Computed values

Task: estimate the GGA-PBEsol result for Hf3ZrO8 in Amm2, orthorhombic (under uniaxial strain of +3% in the [001] direction, other dimensions fixed).
Answer: lowest ω_opt(Γ) (< 0 if imaginary) 56.09 cm^-1, one-third of the trace of the high-frequency dielectric tensor 5.185 and n_avg (long-wavelength limit, mean over directions) 2.277

Q: What does PET-OMat-S (machine-learned potential) give for InGaAlSb3 in Imm2 (+4.5% shear strain between [010] and [100])?
A: The lowest ω_opt(Γ) (< 0 if imaginary) is 43.18 cm^-1.

Task: estimate the Vashishta (force field) result for InP (-1% uniaxial strain parallel to [110]).
Answer: lowest ω_opt(Γ) (< 0 if imaginary) 322.1 cm^-1

Q: What does MACE-MPA-0 (machine-learned potential) give for Li2SrTaNbS7 in Cmmm, orthorhombic (remark: doubtful: it relaxed to a cell whose proportions differ from the given one's by over 8%)?
A: The lowest ω_opt(Γ) (< 0 if imaginary) is -117.9 cm^-1.

Q: What does PET-OMat-S (machine-learned potential) give for TlAl2P3 in I-4m2?
A: The lowest ω_opt(Γ) (< 0 if imaginary) is 65.68 cm^-1.

Task: estimate the MACE-MPA-0 (machine-learned potential) result for spinel Mg2SiO4 (under +3.6% shear between [001] and [110]).
Answer: lowest ω_opt(Γ) (< 0 if imaginary) 189.0 cm^-1

Q: What does GGA-PBEsol give for Sr2ZnN2 in I4/mmm, tetragonal (+2% (001) biaxial strain, out-of-plane dimension fixed)?
A: The lowest ω_opt(Γ) (< 0 if imaginary) is 109.6 cm^-1.

Q: What does PET-OMat-S (machine-learned potential) give for Hf2SnNbO8 in Amm2, orthorhombic?
A: The lowest ω_opt(Γ) (< 0 if imaginary) is -47.07 cm^-1.

Q: What does SevenNet-0 (machine-learned potential) give for BaSrRu2O6 in Amm2, orthorhombic?
A: The lowest ω_opt(Γ) (< 0 if imaginary) is 78.79 cm^-1.

Q: What does MACE-MPA-0 (machine-learned potential) give for LaAl2ScO6 in P3m1, trigonal?
A: The lowest ω_opt(Γ) (< 0 if imaginary) is -107.0 cm^-1.

Q: What does r²SCAN give for anatase (TiO2) (+3% (001) biaxial strain, out-of-plane dimension fixed)?
A: The lowest ω_opt(Γ) (< 0 if imaginary) is -61.54 cm^-1.

Task: estimate the PET-OMat-S+D3(BJ) (machine-learned potential) result for InSbSe2Te in R3m, rhombohedral (in the unit cell of BiSbSe2Te).
Answer: lowest ω_opt(Γ) (< 0 if imaginary) 36.70 cm^-1

Task: estimate the PET-MAD-S 1.6 (machine-learned potential) result for HfNbAlC in P-3m1, trigonal.
Answer: lowest ω_opt(Γ) (< 0 if imaginary) 71.10 cm^-1

Task: estimate the SevenNet-l3i5 (machine-learned potential) result for ZrN in P63/mmc, hexagonal (-1% uniaxial strain parallel to [1-100]).
Answer: lowest ω_opt(Γ) (< 0 if imaginary) 168.9 cm^-1

Q: What does GGA-PBEsol give for Hf2Rh in I4/mcm, tetragonal?
A: The lowest ω_opt(Γ) (< 0 if imaginary) is 72.52 cm^-1.

Q: What does MACE-MPA-0 (machine-learned potential) give for IrWO5 in Amm2?
A: The lowest ω_opt(Γ) (< 0 if imaginary) is 68.22 cm^-1.

Q: What does SevenNet-l3i5 (machine-learned potential) give for Cu2ScGaO4 in P-3m1, trigonal?
A: The lowest ω_opt(Γ) (< 0 if imaginary) is 53.06 cm^-1.

Q: What does MACE-MPA-0 (machine-learned potential) give for Ga2PSb in R3m, rhombohedral?
A: The lowest ω_opt(Γ) (< 0 if imaginary) is 56.68 cm^-1.

Task: estimate the PET-OMat-S+D3(BJ) (machine-learned potential) result for MoSSe in P63mc, hexagonal.
Answer: lowest ω_opt(Γ) (< 0 if imaginary) 27.36 cm^-1

When BPO4 (P3121) is measured, the refractive index is 1.642 (quartz type, at 589 nm, mean index). When BPO4 (I-4) is measured, the size of the birefringence is 0.0052 (at 1014 nm). When BPO4 (tetragonal I-4) is measured, the electronic permittivity is 2.7 (single crystal, in the basal plane, 300 K, FTIR reflectivity).
Q: What does LDA give for quartz-type BPO4 in P3121?
A: The lowest ω_opt(Γ) (< 0 if imaginary) is 88.77 cm^-1, the one-third of the trace of the high-frequency dielectric tensor is 2.846, the n_avg (long-wavelength limit, mean over directions) is 1.687 and the birefringence n∥ − n⊥ relative to the optic axis is 0.018.

Task: estimate the GGA-PBE result for HfPtSi in F-43m, cubic.
Answer: lowest ω_opt(Γ) (< 0 if imaginary) 177.8 cm^-1, one-third of the trace of the high-frequency dielectric tensor 15.57, n_avg (long-wavelength limit, mean over directions) 3.946 and birefringence n∥ − n⊥ relative to the optic axis 0.000

Task: estimate the GGA-PBEsol result for Cd4S3Se in Pm, monoclinic.
Answer: lowest ω_opt(Γ) (< 0 if imaginary) 35.64 cm^-1

Q: What does GGA-PBEsol give for CdZnSe2 in R3m, rhombohedral (+3% (0001) biaxial strain, out-of-plane dimension fixed)?
A: The lowest ω_opt(Γ) (< 0 if imaginary) is 44.78 cm^-1.

Q: What does SCAN give for L10 TiGa in P4/mmm?
A: The lowest ω_opt(Γ) (< 0 if imaginary) is 176.8 cm^-1.

Task: estimate the PET-OMat-S (machine-learned potential) result for NaGdO2 in I41/amd (+1% biaxial strain in the (001) plane).
Answer: lowest ω_opt(Γ) (< 0 if imaginary) 87.73 cm^-1

Q: What does GFN1-xTB (tight binding) give for InGa2P3 in P3m1, trigonal (biaxial ε∥ = -2.4%, (11-20) plane)?
A: The lowest ω_opt(Γ) (< 0 if imaginary) is 46.39 cm^-1.

Q: What does GGA-PBEsol give for Ca2ZnP2 in I4/mmm, tetragonal?
A: The lowest ω_opt(Γ) (< 0 if imaginary) is 64.52 cm^-1.

Q: What does MACE-MPA-0 (machine-learned potential) give for MnNi6Pt in P4/mmm, tetragonal?
A: The lowest ω_opt(Γ) (< 0 if imaginary) is 114.6 cm^-1.

Q: What does PET-OMat-S (machine-learned potential) give for In3GaPSb2As in Pmm2, orthorhombic?
A: The lowest ω_opt(Γ) (< 0 if imaginary) is 42.99 cm^-1.

Task: estimate the PET-OMat-S (machine-learned potential) result for Cd5S2Se2Te in I-4m2 (-1.5% uniaxial strain along [001]).
Answer: lowest ω_opt(Γ) (< 0 if imaginary) 31.39 cm^-1

Q: What does MACE-MPA-0 (machine-learned potential) give for Pb2SSe in P4/mmm, tetragonal (+1% uniaxial strain parallel to [001])?
A: The lowest ω_opt(Γ) (< 0 if imaginary) is -54.89 cm^-1.

Task: estimate the r²SCAN result for InGa2AlAs4 in P-4m2, tetragonal (-3.6% uniaxial strain parallel to [100]).
Answer: lowest ω_opt(Γ) (< 0 if imaginary) 54.02 cm^-1